DFT results

| crystal | symmetry | functional | volume [Å³ per atom] | measured |
|---|---|---|---|---|
| rhombohedral BiSbSe<sub>3</sub> | R3m | PET-OMat-S+D3(BJ) (machine-learned potential) | 27.4 | - |
| monoclinic ordered Cd<sub>0.25</sub>Hg<sub>0.75</sub>Se<sub>0.25</sub>S<sub>0.25</sub>Te<sub>0.5</sub> | Cm | MACE-MPA-0 (machine-learned potential) | 32.8 | - |
| B2 ScRu | Pm-3m | DFT-PBE | 16.5 | volume 16.43 Å³/atom (diffraction) |
| C11b Zr<sub>2</sub>Pd | - | MACE-MPA-0 (machine-learned potential) | 20.0 | volume 19.87 Å³/atom (diffraction) |